{"compound": "HfIr3", "space_group": "Pm-3m", "method": "optB88-vdW", "N(E) within ~0.2 eV of EF [states/eV per atom]": 0.722, "mean Fermi speed [10⁵ m/s]": 4.849, "arithmetic mean of the Voigt and Reuss shear moduli [GPa]": 152.3, "VRH Young's modulus [GPa]": 387.1, "elastic modulus C11 [GPa]": 415.1, "elastic modulus C12 [GPa]": 214.6}
{"compound": "monoclinic W₂ZnCdO₈", "space_group": "#3", "system": "(100) in-plane biaxial strain of -1.5%", "method": "PBEsol", "E_strain [meV/atom]": 3.610, "average of the two in-plane principal stresses (tension taken as positive) [GPa]": -3.083}
{"compound": "AlGaP2", "space_group": "P3m1", "method": "PBE+D3(BJ)", "harmonic mean of the directional hole effective masses [m_0]": 0.311}
{"compound": "Pb2SSe", "space_group": "P3m1", "method": "PBEsol", "elastic modulus C44 [GPa]": 11.99}
{"compound": "tetragonal TiZrBa₂O₆", "space_group": "#123", "system": "(110) in-plane biaxial strain of -1%", "method": "PBEsol", "remark": "doubtful", "harmonic mean of the directional hole effective masses [m_0]": 1.276}
{"compound": "monoclinic CuTe₂I", "space_group": "#14", "system": "+6.75% [001]/[010] shear strain", "method": "r2SCAN+D3(BJ)", "harmonic mean of the directional hole effective masses [m_0]": 0.679, "E_strain [meV/atom]": 6.077, "stress in shear [GPa]": 0.917}
{"compound": "rhombohedral Ni₂CoFe", "space_group": "#166", "method": "PET-OMat-S (machine-learned potential)", "remark": "without LO-TO splitting", "highest phonon wavenumber at q = 0 (without LO–TO splitting) [cm⁻¹]": 284}
{"compound": "gamma-CuI", "method": "LDA", "elastic modulus C44 [GPa]": 20.31, "Poisson's ratio νH in the Hill approximation": 0.396, "aggregate compressional wave velocity VP [km s⁻¹]": 3.586, "transverse wave speed cT in a polycrystalline solid [km s⁻¹]": 1.488, "θD^el [K]": 170.7, "experiment": "C44 18.2 GPa (sphalerite), longitudinal speed of sound 2.797 km/s (zincblende, single crystal, 300 K, Hill average of single-crystal constants, ultrasonic pulse), Debye temperature 180 K"}
{"compound": "monoclinic Ru₂GeSi", "space_group": "#4", "method": "PBE", "d_min(Ru–first shell) [angstrom]": 2.415, "longest Ru bond length in the first coordination shell [angstrom]": 2.983}
{"compound": "Mg2CdZn3O6", "space_group": "Cm", "method": "PBEsol", "electron effective mass [m_0]": 0.19}
{"compound": "monoclinic RbBSe₃", "space_group": "#14", "system": "(100) in-plane biaxial strain of +1.6%", "method": "PBE", "cell volume per atom [Å³/atom]": 29.9, "experiment": "unstrained RbBSe3 (P21/c): volume 26.77 Å³/atom (diffraction)"}
{"compound": "GeSi13", "space_group": "Cm", "system": "-4.5% biaxial strain in the (001) plane", "method": "PBEsol", "computed Eg [eV]": 0.00}